Calculated properties

calcite-type AlBO3 [R-3c] by PBE0 (remark: without LO-TO splitting) → highest phonon wavenumber at q = 0 (without LO–TO splitting) 1285 cm-1
Ba3Bi4 [Fdd2] by r2SCAN+rVV10 → V/N 41.5 Å³/atom
ordered LuInTe1.5Se0.5 [R3m] by r2SCAN → density 6.82 g/cm3, energy relative to the most stable decomposition products 55 meV atom⁻¹, crystal binding energy relative to isolated atoms 3.99 eV/atom
tungsten phosphide (WP) [P-6m2] by r2SCAN, harmonic → r2SCAN-calculated lowest optical vibrational frequency at Γ (minus sign for imaginary modes) 397 cm-1, ω_max(Γ) (r2SCAN, no LO-TO splitting) 405 cm-1, r2SCAN minimum phonon frequency ω_min over cell-doubling modes (< 0 if imaginary) 99 cm-1, most negative vibrational frequency with the r2SCAN meta-GGA (0 if all frequencies are real) 0 cm-1, highest r2SCAN phonon frequency 460 cm-1, centre of gravity of the r²SCAN vibrational density of states 269 cm-1
Na2MgSi [F-43m] by HSE06+D3 → V/N 19.1 Å³/atom
SbBrF2 [P21/c] by HSE06 → calculated Eg 4.98 eV
SrCd2Sb2 [P-3m1] by r2SCAN+rVV10 → E_f -0.64 eV/atom
ZnBe3Te4 [I-42m], temperature: 300 by r2SCAN+rVV10 → κph ∥ c (300 K, BTE, r2SCAN) 21.20 W m-1 K-1
Pd2AgHg (211) [P4/mmm] by r2SCAN → specific surface energy 1.22 J m⁻²
SrPbHg6Ti8O24 [R3] by r2SCAN → r2SCAN-calculated ε_inf 6.21
LaMnTe4 [P4/nmm] by r2SCAN+rVV10 → V/N 32.4 Å³/atom
Y3Ta3OsIr4PtSb6 [Pmm2] by r2SCAN → density 11.57 g/cm3, energy relative to the most stable decomposition products 17 meV atom⁻¹, crystal binding energy relative to isolated atoms 6.07 eV/atom
Pd5Au2O8 (100) [P21/c] by r2SCAN → workfunction 6.02 eV
B-Ta2O5 [C2/c] by r2SCAN, quasi-harmonic to first order → mean linear thermal expansion coefficient at 300 K from r2SCAN 3.2 ×10⁻⁶ K⁻¹, mean αL (r²SCAN, 300–1000 K) 4.3 ×10⁻⁶ K⁻¹, Grüneisen γ (300 K, r²SCAN) 0.49, thermal pressure coefficient αK_T at 300 K calculated with r²SCAN 1.25 MPa/K [measured: Ta2O5 (phase not stated): linear thermal expansion coefficient = 0.8 10⁻⁶/K (300 to 673 K)]
Co2B [I4/mcm] by r2SCAN → density 8.29 g/cm3, energy relative to the most stable decomposition products 11 meV atom⁻¹, crystal binding energy relative to isolated atoms 5.40 eV/atom, electronic density of states at the Fermi level N(EF) 0.41 per eV per atom [measured: density = 8100 kg/m³, or 8.1 g/cm³]
cubic chromium mononitride by r2SCAN → V/N 8.9 Å³/atom [measured: volume = 8.92 Å³/atom (diffraction)]
Cu3Sc2GaO6 [P63/mcm] by HSE06 → highest zone-centre vibrational wavenumber from HSE06, excluding the LO shift 752 cm-1, integrated molar absorption coefficient of the strongest IR line at the HSE06 level 5348 km/mol per formula unit, volume-normalized sum of all IR mode intensities calculated with HSE06 54.23 km/mol per Å³, relative contribution of the most intense peak to the total infrared intensity at the HSE06 level 67 %, HSE06 frequency of the most intense IR mode 355 cm-1
Y2Sc3Se5 [R-3m] by r2SCAN → E_f -1.88 eV/atom
HgGe5Si2SbAs [P3m1], (11-20) surface by r2SCAN → specific surface energy 0.94 J m⁻²
Er2Hg3Ga [P3m1] by r2SCAN → G 32 GPa, elastic modulus (E) 84 GPa
YScSe2 [Fd-3m] by r2SCAN → incompressibility 86 GPa
bismuth(III) telluride (Bi2Te3) [P-3m1] by r2SCAN+rVV10 → incompressibility 28 GPa [measured: Bi2Te3 (alpha, rhombohedral tetradymite, R-3m): bulk modulus = 32.5 GPa]
Bi2BeO4 [Fddd] by r2SCANh (remark: without LO-TO splitting) → highest phonon wavenumber at q = 0 (without LO–TO splitting) 766 cm-1
FeSbSe [P21/c], (11-1) surface, no spin by r2SCAN+rVV10 → specific surface energy 1.39 J m⁻²